- BeHg3S4 (space group P-43m): DFT-r2SCAN computed band gap 0.7 eV
- TiRu$_2$Al (space group No. 123), neutral Ru vacancy, simulation box of 32 atoms: DFT-PBEsol density of states within about 0.4 eV of the Fermi level 0.629 states/eV per atom
- CePd2Zn3 (space group P6/mmm), Ag substituting for Zn, 1 in 18: DFT-PBEsol lattice constant a 5.225 Å, lattice constant c 4.336 Å, mean distance from the doped site to its 8 nearest neighbours 2.686 Å, change in volume per atom 0.529 %
- ordered AgTe$_{0.5}$S$_{1.5}$ (space group No. 9), (010) face, film 11.4 angstroms in thickness: DFT-HSE06 computed smallest direct gap 2.654 eV
- Ti$_3$Ir$_2$Zn$_3$ (space group No. 189), neutral Zn antisite on the Ti site, simulation box of 24 atoms: HSEsol density of states within about 0.4 eV of the Fermi level 0.454 states/eV per atom
- TaMoSe$_4$ (space group No. 51), nanosheet, 4 ML: rVV10 cleavage energy 0.5 J/m²
- Sr2Zn3Ga5 (space group P-4m2): DFT (LDA) (remark: doubtful) density of states within about 0.4 eV of the Fermi level 0.318 states/eV per atom
- alpha-NaFeO2-type KCeS$_2$: PBEsol+U largest spin moment on one atom 0.989 μB [expt.: ordered moment 0.32 μB (delafossite, rhombohedral, for Ce, 0.072 K, neutron powder diffraction)]
- ordered CdTe$_{0.25}$Se$_{0.5}$S$_{0.25}$ (space group No. 6): M08-HX computed band gap 3.5 eV
- AgCu$_2$Al$_5$ (space group No. 8), neutral Cu vacancy (next to 2 Ag, 5 Al and 5 Cu), simulation box of 24 atoms: DFT-r2SCAN mean outward shift of the defect site's first shell of neighbours -0.019 Å, largest shift of a host atom 0.111 Å
- Ta$_3$Ag$_2$, film with its surfaces parallel to the (110) planes, approximately 7 Å thick: DFT-HSE06 density of states within about 0.2 eV of the Fermi level 0.484 states/eV per atom
- Ga$_2$Ti$_2$O$_7$ (space group No. 14), neutral O vacancy (site 1 of 4), simulation box of 44 atoms: DFT-PBEsol mean outward shift of the defect site's first shell of neighbours -0.250 Å, largest shift of a host atom 0.322 Å